DFT results

crystal	symmetry	system	method	remark	result	experiment
SrNiO2	Pnma	-	GGA-PBE	doubtful: it includes the strain energy of another functional's geometry	enthalpy of formation -1.75 eV atom⁻¹	-
NbRu	P4/mmm	-	GGA-PBEsol	-	cell volume per atom 15.4 Å³ per atom	volume 15.88 Å³/atom (diffraction)
Al3 B1 N4	P4̄3m	-	SevenNet-l3i5 (machine-learned potential)	-	enthalpy of formation -1.17 eV atom⁻¹	-
ErS	Fm-3m	+2.4% uniaxial strain along [001]	GGA-PBE	not the ground state	net spin moment 1.11 Bohr magnetons per atom	-
Ag2PdBr4	P4/mmm	-	PET-OMAD-S (machine-learned potential)	-	enthalpy of formation -0.30 eV atom⁻¹	-
aluminum phosphate	P2₁	+3% biaxial strain parallel to (010)	GGA-PBE	-	cell volume per atom 17.2 Å³ per atom	unstrained AlPO4 (P3221): volume 12.88 Å³/atom (298 K, diffraction)
Cl2 I1 Li1	R3̄m	-	DFT-LDA	-	enthalpy of formation -0.98 eV atom⁻¹	-
La2 Ni1 O4	Fmmm	-	GGA-PBEsol	-	max. atomic spin moment ms 1.153 Bohr magnetons	La2 Ni1 O4 (phase not stated): ordered moment 1.68 μB (for Ni, neutron diffraction)
Ge2 Sc2 Te5	P3̄m1	-	GGA-PBE	-	effective mass of electrons 0.51 mₑ	-
Au2 Ga1	P6₃/mmc	-	GGA-PBEsol	-	DOS within ~0.2 eV of EF 0.305 states/eV per atom	-
Hg1 Pb1 Se1 Te1	Pmm2	-	PET-OMAD-S (machine-learned potential)	-	wavenumber of the lowest-lying optical phonon at the Brillouin zone centre (negative if imaginary) 14.46 cm⁻¹	-
Cr3SnP	P-421m	-	GGA-PBEsol	doubtful	cell volume per atom 14.6 Å³ per atom	-
Sr2ZrSnO6	I4/m	-	r²SCAN	-	cell volume per atom 13.6 Å³ per atom	-
gold(I) sulfide	Pn3̄m	-	HSE	-	calculated Eg^dir 2.933 eV	-
magnesite (magnesium carbonate)	R3̄c	+2% biaxial strain parallel to (0001)	GGA-PBE	-	out-of-plane strain ε⊥ for the (0001) orientation -1.413 %	-
Nb1 S1 Se3 W1	P3m1	(0001)-plane biaxial strain: +1%, cell clamped out of plane	GFN1-xTB (tight binding)	-	DOS within ~0.2 eV of EF 0.786 states/eV per atom; elastic strain energy 1.605 meV/atom; average in-plane stress (tensile positive) 1.506 GPa	-
Pt7 Si8 Zr1	Pm	-	r²SCAN	-	density ρ 11.18 g cm⁻³; average nearest-neighbour interatomic distance 2.439 angstrom; cell length a 8.328 angstrom; b-axis length 3.606 angstrom; lattice parameter c 8.349 angstrom; interaxial angle β in the conventional cell 95.29 °	-
Cl1 Cu3 S3 Te1	R3m	(0001)-plane biaxial strain: +1.6%, cell clamped out of plane	PBE+D3(BJ)	-	calculated Eg 0.53 eV	-
ordered MoS₀.₇₅Se₁.₂₅	Pm	-	PET-OMAD-S+D3(BJ) (machine-learned potential)	-	cell volume per atom 17.9 Å³ per atom	-
FeInGaO4	R3m	-	HSE	not the ground state	max. atomic spin moment ms 3.623 Bohr magnetons	-
InBN2	R3m	at 2 GPa	r²SCAN	-	cell volume per atom 10.5 Å³ per atom	-
HfMo2N3	C2/m	C2/m order with 50% unlike pairs	r²SCAN	-	cell volume per atom 10.6 Å³ per atom	-
L12 NbRu₃	-	at a pressure of 7.5 GPa	r²SCAN	-	C44 194.0 GPa; Poisson's ratio (Hill) 0.305; longitudinal sound velocity vl (polycrystalline) 6.696 km s⁻¹; polycrystalline shear wave velocity 3.547 km s⁻¹; θD from the mean sound velocity 486.6 K	-
Al2 Ga1 In1 S6	P3̄m1	-	PBE+D2	-	harmonic mean of the directional hole effective masses 0.329 mₑ	-